* Ba2MgAl2As4 (C2/m): PBEsol average volume per atom 24.9 Å3/atom
* Pt₂BiSbSe₂ (#6): PBEsol average volume per atom 22.7 Å3/atom
* CdSnZn₂Te₄ (#12): PBEsol average volume per atom 25.6 Å3/atom
* ordered Ta₀.₂₅Nb₀.₇₅Se₂ (#164): rVV10 average volume per atom 22.8 Å3/atom
* Ca₂Ni₃CuSi₂ (#156): PET-OMat-S (machine-learned potential) average volume per atom 17.2 Å3/atom
* Rb₂PdBr₃I (#38): PET-MAD-S 1.6+D3(BJ) (machine-learned potential) average volume per atom 37.5 Å3/atom
* In3Ga2As2Sb3 (I-4m2): SevenNet-0 (machine-learned potential) average volume per atom 31.1 Å3/atom
* ScNi5 (P6/mmm): MACE-MPA-0 (machine-learned potential) average volume per atom 12.9 Å3/atom; vs expt.: volume = 12.34 Å³/atom (diffraction)